Q: What does r2SCAN give for KSnF3 [P-1]?
A: The electron occupation of the 3p subshell per potassium atom is 6.0, the occupied K 3p band centre relative to the VBM is -11.91 eV, the electron occupation of the 5s subshell per tin atom is 1.6, the occupied Sn 5s band centre relative to the VBM is -3.49 eV, the electron occupation of the 5p subshell per tin atom is 1.0 and the occupied Sn 5p band centre relative to the VBM is -3.16 eV.

Task: estimate the r2SCAN+rVV10 result for Cl6CsGeIn [No. 149].
Answer: conduction-band effective mass 1.20 m_0

Q: What does r2SCAN give for the 99Ru Mössbauer spectrum of Sc3Ru2 [I4/mmm]?
A: The Ru Mössbauer shift δ (w.r.t. Ru metal) is -0.07 mm/s, the Ru quadrupole interaction eQV_zz is 0.20 mm/s, the Vzz at the Ru nucleus is 2.61 ×10²¹ V/m² and the EFG asymmetry (Ru) is 0.00.

Task: estimate the r2SCAN result for eakerite (Ca2Al2SnSi6O18(OH)2·2H2O).
Answer: minimum H–O interatomic distance 0.97 angstrom, minimum Si–O interatomic distance 1.60 angstrom, minimum Al–O interatomic distance 1.73 angstrom, minimum Sn–O interatomic distance 2.02 angstrom and minimum Ca–O interatomic distance 2.40 angstrom

Q: What does r2SCAN give for KCuZrF7 [Cmcm]?
A: The E above hull is 5 meV per atom, the cohesion energy is 4.89 eV per atom and the mass density is 4.06 g cm⁻³.

Q: What does r2SCAN give for Mn2PuSe4 [No. 63]?
A: The magnitude of the Mn spin magnetic moment with spin-orbit coupling is 4.21 μ_B, the magnitude of the Pu spin magnetic moment with spin-orbit coupling is 4.61 μ_B and the total spin magnetic moment with spin-orbit coupling is 13.84 μB per formula unit.

Q: What does r2SCAN give for C2N2TaZr3 [No. 166]?
A: The CIE 1976 lightness is 79, the a* (CIELAB colour) is 11, the b* value is 53 and the CIE 1976 a,b chroma is 54.

Q: What does r2SCAN+rVV10 give for ordered Ta0.5Nb0.5Se2 [No. 12]?
A: The ρλ along the worst axis is 36.9 ×10⁻¹⁶ Ω m².

Q: What does r2SCAN+rVV10 give for K3PuS6U2 [No. 12]?
A: The total magnetic moment per atom is 0.92 Bohr magnetons per atom.

Task: estimate the r2SCAN result for Ca2HfO6Sc [No. 14].
Answer: elastic shear modulus 59.2 GPa, Young's modulus 157 GPa, Poisson ratio 0.32, mass density 5.24 g cm⁻³, bulk modulus B 148 GPa and Ranganathan–Ostoja-Starzewski anisotropy index 0.27

In experiments on Br4Fe3O4Sb2 (Cmce), the volume is 21.85 Å³/atom (293 K, diffraction).
Task: estimate the r2SCAN+U+rVV10 result for Br4Fe3O4Sb2 [No. 64].
Answer: V/N 21.7 Å^3/atom

Task: estimate the r2SCAN result for CoRh4Ti5 [No. 123].
Answer: logarithmic derivative of the magnetic moment with respect to volume 3.02 and bulk modulus B 186 GPa

Q: What does r2SCAN give for GaTi3 [No. 59]?
A: The avg. Bader vol. (Ti) is 14.2 Å^3 and the avg. Bader vol. (Ga) is 22.6 Å^3.

Task: estimate the HSE06 result for Br8MoRbTl2 [No. 10].
Answer: size of the largest magnetic moment inside any molybdenum atomic sphere 1.98 μ_B, size of the largest magnetic moment inside any thallium atomic sphere 0.20 μ_B and size of the largest magnetic moment inside any bromine atomic sphere 0.10 μ_B

Q: What does r2SCAN give for TiWMn2 [Fm-3m]?
A: The reflectance at a wavelength of 450 nm is 60 %, the reflectance at a wavelength of 550 nm is 64 %, the reflectance at a wavelength of 633 nm is 65 % and the reflectance at a wavelength of 650 nm is 64 %.

Q: What does r2SCAN+rVV10 give for CBr3F (tribromofluoromethane) [No. 62]?
A: The splitting of the top two valence bands is 0.00 eV.

Task: estimate the r2SCAN+U result for FePO4 [P21/c].
Answer: hole effective mass at 3° from the a* axis 8.8 m_0, mh* (∥ b) 13 m_0 and hole effective mass at 3° from the c axis 32 m_0

Q: What does r2SCAN+rVV10 give for RbNa2LiCl4 [Cmcm]?
A: The electron effective mass me* along the b direction is 0.43 m_0, the a-axis electron effective mass is 0.43 m_0 and the c-axis electron effective mass is 0.44 m_0.

Q: What does r2SCAN give for La2Cu2O5 [C2/c]?
A: The C46 is 2.0 GPa.

Q: What does r2SCAN+rVV10 give for SbSn3Te2 [No. 107]?
A: The real part of the relative permittivity at 633 nm is -25 and the imaginary part of the dielectric function at 633 nm is 33.

Q: What does r2SCAN+U give for F9Li2PuRb3 [No. 164]?
A: The magnitude of the Pu spin magnetic moment with spin-orbit coupling is 3.34 μ_B and the total spin magnetic moment with spin-orbit coupling is 3.84 μB per formula unit.

Task: estimate the r2SCAN result for BaMgHF3 [Cmcm].
Answer: average QTAIM charge of Ba 1.71 e, average QTAIM charge of Mg 1.75 e, average QTAIM charge of H -0.79 e and average QTAIM charge of F -0.89 e

Task: estimate the r2SCAN result for Ba2CuIrO6 [No. 87].
Answer: ab-plane effective electron mass 1.2 m_0 and c-axis electron effective mass 13 m_0

Q: What does r2SCAN give for La2CoAuN [P4/mmm]?
A: The magnitude of the Co spin magnetic moment with spin-orbit coupling is 1.50 μ_B.

Q: What does r2SCAN give for Al2Ge2Sc [No. 164]?
A: The elastic shear modulus is 38.7 GPa, the Young's modulus is 100 GPa, the Poisson ratio is 0.29, the mass density is 4.23 g cm⁻³, the bulk modulus B is 81.4 GPa and the Ranganathan–Ostoja-Starzewski anisotropy index is 0.92.

Q: What does r2SCAN give for Ba2CuPt3Sn4 [No. 115]?
A: The real part of the relative permittivity at 633 nm is -8.7 and the imaginary part of the dielectric function at 633 nm is 17.

Q: What does r2SCAN+rVV10 give for Nb2Ra3S7 [No. 139]?
A: The ε2^inter(0.5 eV) is 0.66, the ε2^inter(0.75 eV) is 3.6, the ε2^inter(1 eV) is 15, the ε2^inter(1.25 eV) is 3.6, the ε2^inter(1.5 eV) is 0.43 and the ε2^inter(2 eV) is 2.7.

Q: What does r2SCAN with spin–orbit coupling give for Rb2SeO4 (rubidium selenate) [No. 62]?
A: The valence-band spin splitting is 0.00 meV, the α (VB spin splitting) is 0.00 eV Å, the conduction-electron spin splitting is 0.00 meV and the SOC-induced spin-splitting parameter α (conduction band) is 0.00 eV Å.

Q: What does r2SCAN give for B2BiLiO5 [No. 15]?
A: The V/N is 11.9 Å^3/atom.

Q: What does r2SCAN give for TiSb2 (titanium diantimonide) [No. 62]?
A: The minimum Ti–Sb interatomic distance is 2.81 angstrom.

Task: estimate the r2SCAN+U result for MgMoO6Sc2 [No. 1].
Answer: B/G 2.20, longitudinal sound velocity vL 7.92 km/s, transverse elastic wave velocity vt 4.21 km/s, average elastic wave velocity vm 4.71 km/s, Debye temperature θD 624 K and theoretical minimum κL 1.8 W/(m K)

Q: What does r2SCAN give for Pd3SbSn [No. 8]?
A: The optical absorption per unit volume of a small spherical particle in water between 400 and 700 nm is 20 μm²/μm³ and the optical absorption per unit volume of a small spherical particle in water between 700 and 1350 nm is 5.0 μm²/μm³.